DFT results

With LDA+U, we obtain for InMnVBr$_6$ (P312) a net moment of 0.78 μB per atom.
Calculations on MnRh2Al3 (P4/mmm) (-0.75% biaxial strain in the (001) plane) with DFT-LDA yield a net moment of 0.24 μB per atom.
Calculations on MnAlF$_5$ (Immm) ((100)-plane biaxial strain: +0.8%) with mTASK yield a net moment of 0.71 μB per atom.
Calculations on BaLaV$_2$O$_5$ (P4/mmm) with r2SCAN meta-GGA yield a net moment of 0.49 μB per atom.
Calculations on Rh$_2$Cu$_3$ (R-3m) with LDA (VWN) yield a net moment of 0.21 μB per atom.
With r2SCAN meta-GGA, we obtain for Mg$_3$Mn$_3$Se$_4$Te$_2$ (P3m1) ((0001)-plane biaxial strain: +3%) (remark: not the ground state) a net moment of 1.25 μB per atom.
Calculations on VS$_2$ (vanadium disulfide) (R-3m) ((0001)-plane biaxial strain: -0.8%) with DFT-LDA yield a net moment of 0.00 μB per atom.
With HISS, we obtain for SrMn$_2$Sb$_2$ (P-3m1) ((0001)-plane biaxial strain: -2%) (remark: not the ground state; doubtful: it relaxed to a cell whose proportions differ from the given one's by over 8%) a net moment of 2.00 μB per atom.
With mBEEF, we obtain for YCo$_2$SiAs (I4mm) a net moment of 0.27 μB per atom.
Calculations on CoPt$_3$ (Pm-3m) with GGA-PBEsol yield a net moment of 0.68 μB per atom. Experimentally, it has a saturation moment per atom of 0.7 μB.
With r2SCAN+SOC, we obtain for Ni$_5$Cd (P4/mmm) a net moment of 0.52 μB per atom.
With HSE06 hybrid DFT, we obtain for Fe$_3$Rh (Pm-3m) (remark: not the ground state) a net moment of 2.64 μB per atom. Measurements on Fe0.75Rh0.25 (alloy) find a saturation moment per atom of 2.39 μB (0 K).